With optB88-vdW, we obtain for CsRbLi2S2 in P4mm, No. 99 a volume of 25 Å³ per atom.
With PET-MAD-S 1.6 (machine-learned potential), we obtain for GaAlPSb in R3m, No. 160 a volume of 24 Å³ per atom.
Calculations on HfIn2 in P4/mmm with PET-MAD-S 1.6 (machine-learned potential) yield a volume of 23 Å³ per atom.
Calculations on Y2AuO2 in I4/mmm, No. 139 with MACE-MPA-0 (machine-learned potential) yield a volume of 19 Å³ per atom.
Calculations on RbBrF2 in P63/mmc, No. 194 (+1% biaxial strain in the (0001) plane) with AM05 yield a volume of 28 Å³ per atom.
With DFT (PBEsol), we obtain for orthorhombic YInO3 (+0.8% biaxial strain in the (010) plane) a volume of 13 Å³ per atom. When unstrained YInO3 (P63cm) is measured, the volume is 13.86 Å³/atom (diffraction).
With SG4, we obtain for Nb2RuMo in C2/m, No. 12 a volume of 16 Å³ per atom.
Calculations on TiTaW2Si2 in Fmm2, No. 42 with hybrid DFT (HSE06) yield a volume of 15 Å³ per atom.